Simulation summary

Q: What does mBJ give for KBiTi2O6 (P4/mmm) (in the KBiZr2O6 lattice)?
A: The calculated lowest direct bandgap is 2.589 eV.
When unstrained K0.5Bi0.5TiO3 (alloy, P4mm) is measured, the optical gap is 3.01 eV (ceramic, direct, UV-visible).

Q: What does GFN1-xTB (tight binding) give for Mo4Se3S5 (Cm) (-3.6% biaxial strain in the (100) plane, other dimensions held) (remark: doubtful: it relaxed to a cell whose proportions differ from the given one's by over 8%)?
A: The calculated lowest direct bandgap is 1.300 eV.

Task: estimate the GW (G0W0@PBE) result for hexagonal gallium nitride (+3% isotropic strain within the (0001) plane).
Answer: calculated lowest direct bandgap 2.306 eV
Experimentally, unstrained GaN (P63mc) has a band gap of 3.36 eV (300 K, direct).

Q: What does PBE give for Al3InN4 (C2/m)?
A: The calculated lowest direct bandgap is 2.920 eV.

Task: estimate the optB86b-vdW result for antimony trisulfide (Sb2S3) (Pnma) (ε_[010] = -1.5%, uniaxial).
Answer: calculated lowest direct bandgap 1.156 eV
Experiment gives unstrained Sb2S3 (Pnma) a smallest direct gap of 1.72 eV (single crystal, direct, optical absorption).

Task: estimate the GLLB-SC result for tungsten trioxide (WO3) (Pm-3m) (under uniaxial strain of +2% in the [001] direction, other dimensions fixed).
Answer: calculated lowest direct bandgap 2.913 eV
Experimentally, unstrained WO3 (P21/c) has a smallest direct gap of 3.5 eV (direct optical gap, photoelectrochemical).

Task: estimate the r2SCAN+rVV10 result for lead indium tantalate (Pb2InTaO6) (Pmm2).
Answer: calculated lowest direct bandgap 3.126 eV

Q: What does PBE0@PBE give for cubic BaSnO3 (Pm-3m) (+1% uniaxial strain along [111], other dimensions held)?
A: The calculated lowest direct bandgap is 3.579 eV.
As measured, unstrained BaSnO3 (cubic perovskite, Pm-3m) has a smallest direct gap of 3.1 eV (single crystal, optical transmission).

Task: estimate the LDA result for In2ClI (Amm2) (+3.6% isotropic strain within the (001) plane).
Answer: calculated lowest direct bandgap 1.038 eV

Q: What does rVV10 give for Zn4SeTe3 (P-4m2)?
A: The calculated lowest direct bandgap is 0.977 eV.

Task: estimate the LDA result for 1T-tin diselenide (P-3m1).
Answer: calculated lowest direct bandgap 0.693 eV
When SnSe2 (P-3m1) is measured, the smallest direct gap is 1.62 eV (optical measurement).

Q: What does HSE06@PBE give for orthorhombic silicon disulfide (Ibam) (+1.6% isotropic strain within the (001) plane)?
A: The calculated lowest direct bandgap is 4.162 eV.

Q: What does HSE06@PBE give for wurtzite zinc oxide (+1.5% shear, axes [11-20] and [0001])?
A: The calculated lowest direct bandgap is 2.651 eV.
Experimentally, unstrained ZnO (wurtzite, P63mc) has a band gap of 3.44 eV (low temperature).

Task: estimate the HSE06+D3(BJ) result for zinc selenide (ZnSe) (P4/nmm) (-1.5% isotropic strain within the (001) plane).
Answer: calculated lowest direct bandgap 2.624 eV
In experiments on unstrained ZnSe (F-43m), the band gap is 2.8 eV (bulk).

Task: estimate the PW91 result for Sc5Al2N7 (R-3m).
Answer: calculated lowest direct bandgap 1.312 eV

Q: What does HSE06@PBE give for ZnPbSSe (P3m1) (pressure: 1.5 GPa)?
A: The calculated lowest direct bandgap is 2.026 eV.

Q: What does PBE+D3 give for CdZnTe2 (Pmn2_1) (+2% (001) biaxial strain, out-of-plane dimension fixed)?
A: The calculated lowest direct bandgap is 0.972 eV.

Q: What does PBE give for an atomically thin sheet of CuBiCl4?
A: The calculated lowest direct bandgap is 0.813 eV.

Task: estimate the HSE06 result for NaBiTe2 (Fdd2).
Answer: calculated lowest direct bandgap 1.415 eV

Task: estimate the HSE06@PBE result for a sheet of GaSe.
Answer: calculated lowest direct bandgap 3.102 eV

Q: What does PBE give for Li2MgSi2O6 (R-3)?
A: The calculated lowest direct bandgap is 3.842 eV.

Q: What does PBE give for Ga2AlPAs2 (Imm2)?
A: The calculated lowest direct bandgap is 0.954 eV.

Task: estimate the B3LYP result for SnSi4C5 (P3m1).
Answer: calculated lowest direct bandgap 3.821 eV

Task: estimate the PBE0@PBE result for Si3GeO8 (C2) (+2.25% shear, axes [010] and [001]).
Answer: calculated lowest direct bandgap 7.502 eV